Calculations on NiO2 in Pnnm, No. 58 with r2SCAN+U+rVV10 yield a cell volume per atom of 9 A^3/atom.

With DFT-r2SCAN, we obtain for MoSi2 in P6222, No. 180 a cell volume per atom of 13 A^3/atom. Experiment gives MoSi2 (I4/mmm) a volume of 13.42 Å³/atom (diffraction).

Calculations on Cs7GaAs2 in Immm with r2SCAN, from the Fermi surface yield an average plasma frequency of 1.57 eV.

Calculations on LiScO2 in I41/amd, No. 141 with DFT-r2SCAN yield a cell volume per atom of 10 A^3/atom.

Calculations on ZnAl2SiN4 in I-4, No. 82 with DFT-r2SCAN yield a magnetization M of 0.0 μ_B/atom.

With DFT-HSE06, we obtain for LiInTe2 in Pna21 a theoretical E_g^dir of 2.35 eV. Experiment gives LiInTe2 (chalcopyrite, I-42d) a band gap of 1.46 eV.

With r2SCAN+rVV10, we obtain for Sb2TeS2 in R3m, No. 160 a D_calc of 5.38 g/cc, an E_hull (compound itself excluded from the hull) of 44 meV per atom and a cohesive energy E_c of 3.06 eV/atom.

Calculations on orthorhombic InS with r2SCAN+rVV10 yield a cell volume per atom of 24 A^3/atom. Experimentally, it has a volume of 23.29 Å³/atom (diffraction).

Calculations on ordered Hg0.5Cd1.5InAsS2(210) in P1, No. 1 with DFT-r2SCAN yield a surface energy per unit area of 0.4 J/m².

With DFT-PBEsol, we obtain for CaN4 in Pnma, No. 62 a theoretical bandgap energy of 0.0 eV.

Calculations on Hf2Co2SnSb in I-42d, No. 122 with DFT-r2SCAN (remark: the magnetic order is undecided) yield a magnetization M of 0.0 μ_B/atom.

With DFT-r2SCAN, we obtain for TlSbO2 in Cc, No. 9 a theoretical bandgap energy of 2.7 eV.